DFT results

crystal, symmetry, system, theory, remark, ε(0), expt.
tetragonal CaF₂, "P4₂/mnm, #136", -, DFT-LDA, -, 6.8, CaF2 (Fm-3m): static permittivity 6.8 (at 100 kHz)
zincblende AlAs, "F-43m, #216", "uniaxial strain ∥ [001]: +4.5%, transverse dimensions constant", GGA-PBE, -, 12.3, "unstrained AlAs (zincblende, F-43m): static permittivity 10.1 (300 K)"
orthorhombic ordered Sn₀.₅Si₀.₅O₂, "Cmmm, #65", "(001)-plane biaxial strain: +1%, cell clamped out of plane", GGA-PBEsol, -, 13.4, -
trigonal YLuO₃, "P3m1, #156", -, GGA-PBE, -, 21.2, -
tetragonal In₂GaAlN₄, "I-4, #82", (001) in-plane biaxial strain of +1.5%, GGA-PBEsol, doubtful, 12.1, -
orthorhombic ordered Na₀.₂₅Li₀.₇₅H, "Pmmm, #47", (100) in-plane biaxial strain of +0.75%, GGA-PBE, -, 40.2, -
trigonal PbSiC₂, "P3m1, #156", -, GGA-PBE, doubtful, 15.4, -
hexagonal HfSiC₂, "P6₃mc, #186", (10-10) in-plane biaxial strain of +1.5%, GGA-PBEsol, doubtful, 19.2, -
trigonal Li₂ZrF₆, "P-31m, #162", -, GGA-PBE, -, 10.3, -
beta-Li₃N, "P6₃/mmc, #194", (10-10) in-plane biaxial strain of +1.5%, DFT-LDA, -, 12.8, "unstrained Li3N (P6/mmm): static permittivity 6 (along c, infrared reflectivity)"
monoclinic ordered Mg₀.₅Zn₀.₅O, "Pm, #6", shear strain of +0.75% between the [001] and [010] directions, GGA-PBEsol, -, 7.6, -
monoclinic AlB₂N₂P, "Cm, #8", "uniaxial strain ∥ [001]: -1.5%, transverse dimensions constant", PBE+D3(BJ), -, 9.9, -
ZrGeO4, Cmmm, -, GGA-PBE, doubtful, 26.8, -
rutile GeO₂, "P4₂/mnm, #136", (001) in-plane biaxial strain of +1.5%, GGA-PBE, doubtful, 17.3, "unstrained GeO2 (P42/mnm): static permittivity 14.5 (single crystal, in the basal plane, infrared reflectance)"
rocksalt LiH, -, (001) in-plane biaxial strain of +1%, GGA-PBEsol, -, 14.5, unstrained LiH (Fm-3m): static permittivity 12.9
rhombohedral Cd₂GeSiO₆, "R3, #146", under uniaxial strain of +0.8% in the [0001] direction, GGA-PBEsol, -, 13.4, -